Calculated properties

Cd$_3$HgSTe$_3$ (Ima2) was studied in Stillinger-Weber (force field), where its volume equals 31.5 Å³/atom.
Within PBE+D3(BJ), Sb$_2$OSe$_2$ (P4/nmm) is found to have a volume of 21.7 Å³/atom.
Within GGA-PBEsol, Sr$_2$HfZrO$_6$ (I4/m) is found to have a volume of 13.6 Å³/atom.
hcp Re (P63/mmc) was studied in GGA-PBE, where its volume equals 14.9 Å³/atom. Experiment gives Re (P63/mmc) a volume of 14.71 Å³/atom (diffraction).
Within LDA, Al$_4$AsN$_3$ (Cm) is found to have a volume of 12.8 Å³/atom.
Within Stillinger-Weber (force field), Cd$_8$SSe$_4$Te$_3$ (P3m1) ((0001) biaxial strain, ε = -1%) is found to have a volume of 29.1 Å³/atom.
CdHgBe$_3$Se$_5$ (Imm2) was studied in GGA-PBE, where its volume equals 21.8 Å³/atom.
Within MACE-MPA-0 (machine-learned potential), ZrO2 (P42/nmc) (+2.4% uniaxial strain along [110]) is found to have a volume of 11.9 Å³/atom. In experiments on unstrained ZrO2 (P42/nmc), the volume is 11.16 Å³/atom (diffraction).
Bi$_2$SbTe$_3$ (P$\bar{3}$m1) was studied in LDA, where its volume equals 30.7 Å³/atom.
Y$_2$Sc$_3$InN$_6$ (Cm) ((001) biaxial strain, ε = -1.2%) was studied in SevenNet-0 (machine-learned potential), where its volume equals 12.7 Å³/atom.
Within GGA-PBE, β-WC is found to have a volume of 10.4 Å³/atom. In experiments on WC (P-6m2), the volume is 10.32 Å³/atom (diffraction).
Within GFN1-xTB (tight binding), In$_3$Ga$_2$AlP$_6$ (Cm) (+1% [100] uniaxial strain) is found to have a volume of 24.1 Å³/atom.
δ-WN was studied in LDA, where its volume equals 9.9 Å³/atom. As measured, it has a volume of 10.23 Å³/atom (diffraction).
Ni4TbAs2 (P42/mnm) was studied in GGA-PBE, where its volume equals 14.2 Å³/atom.
WSiC2 (P3m1) (-0.75% biaxial strain in the (0001) plane) was studied in MACE-MPA-0 (machine-learned potential), where its volume equals 11.3 Å³/atom.
Within GGA-PBE, YAgF$_4$ (R$\bar{3}$m) is found to have a volume of 15.2 Å³/atom.